Computed values

Crystal  Space group  Case  expt.  Theory  Remark  Result
ZrCo$_2$  Fd-3m  substitutional hafnium impurity at the zirconium site ($\mathrm{Hf_{Zr}}$), 25% Hf-doped  -  GGA-PBEsol  -  density of states within about 0.4 eV of the Fermi level 1.249 states/eV per atom
Hf$_4$C$_3$N(11-20) surface  R-3m  film thickness 6.6 Å  -  GGA-PBE  -  density of states within about 0.2 eV of the Fermi level 0.328 states/eV per atom
PdCd$_3$  Pm-3m  substitutional platinum impurity at the palladium site ($\mathrm{Pt_{Pd}}$), 1 of 8 replaced  -  r²SCAN  -  density of states within about 0.4 eV of the Fermi level 0.309 states/eV per atom
Cs$_2$HgGeCl$_6$  Amm2  neutral mercury self-interstitial ($\mathrm{Hg_{i}}$), calculated in a cell of 30 atoms  -  GGA-PBEsol  -  density of states within about 0.4 eV of the Fermi level 0.064 states/eV per atom
zinc metasilicate (ZnSiO$_3$)  Ibam  -  -  PBE0  -  theoretical widest gap near the Fermi level 6.140 eV; theoretical gap between filled and empty levels 6.140 eV
cubic aluminium antimonide(110) surface  -  film thickness 4.4 Å  electron affinity 3.6 eV ((110) face, photoelectric threshold minus the band gap)  HSE  -  electron affinity 3.52 eV
ordered PbS$_{0.6}$Te$_{0.4}$(11-20) surface  R-3m  film thickness 6.5 Å  -  DFT-LDA  doubtful: it includes the strain energy of another functional's geometry  surface energy 0.65 J/m²
ordered Na$_{0.5}$Li$_{1.5}$CO$_3$  C2/m  -  -  GGA-PBEsol  -  highest zone-centre vibration of the computed cell 1470 cm⁻¹
YNbO4  P2/c  (001) surface, 8.0 Å film  -  DFT-LDA  doubtful: it includes the strain energy of another functional's geometry  surface energy 1.48 J/m²
Cr2AsSb  P-6m2  (11-20) surface, 7.6 Å film  -  BLYP  -  density of states within about 0.2 eV of the Fermi level 0.610 states/eV per atom; spin polarisation near the Fermi level 55.64 %; largest spin moment on one atom 3.266 μB
MgSn$_3$Zn$_2$O$_6$  Pm  neutral oxygen self-interstitial ($\mathrm{O_{i}}$), calculated in a cell of 24 atoms  -  r²SCAN0  -  theoretical widest gap near the Fermi level 3.007 eV; theoretical gap between filled and empty levels 3.007 eV
RhCo$_2$Ni  Pmm2  -  -  r²SCAN  -  density of states within about 0.4 eV of the Fermi level 0.848 states/eV per atom; spin polarisation near the Fermi level -58.41 %; largest spin moment on one atom 2.073 μB
alpha-Sn  Fd-3m  (110) surface, 7.1 Å film, hydrogen-capped  bulk Sn (Fd-3m): band gap 0 eV (at an unstated temperature)  r²SCAN  -  theoretical band gap 1.04 eV
Al$_3$N$_2$As(100) surface  Imm2  film thickness 4.9 Å  -  GGA-PBEsol  -  ionization energy 5.14 eV
Ti$_5$Te$_4$(001) surface  I4/m  film thickness 7.4 Å  -  optB88-vdW  -  density of states within about 0.2 eV of the Fermi level 1.432 states/eV per atom
HfGeSi$_4$N$_8$  I-4  -  -  PET-OMat-S (machine-learned potential)  doubtful: the cell and its end members may not have kept one structure  energy of mixing from GeSi2N4 and HfSi2N4 in the I-42d structure 55.65 meV/atom